First-principles data

CdMg2Sb2 (Cm) | r²SCAN+rVV10 | modulus of rigidity: 15 GPa | E-modulus: 39 GPa
tetragonal TiPbO3 (P4mm) | a Pourbaix diagram (r²SCAN, with tabulated energies of ions and oxides) | highest proportion of atoms, excluding oxygen and hydrogen, that pass into solution or the gas phase between pH 5 and 9 and between 0.6 and 1 V: 50 % | V(O-containing solid products)/V(parent) at the parent's least stable point for pH = 5 to 9 and E = 0.6 to 1 V: 0.5 | largest thermodynamic driving force for aqueous decomposition ΔG_pbx from 0.6 to 1 V at pH 5 to 9: 0.04 eV/atom | decimal logarithm of the peak solubility in mol/kg for 5 ≤ pH ≤ 9 and 0.6 V ≤ E ≤ 1 V: -0.80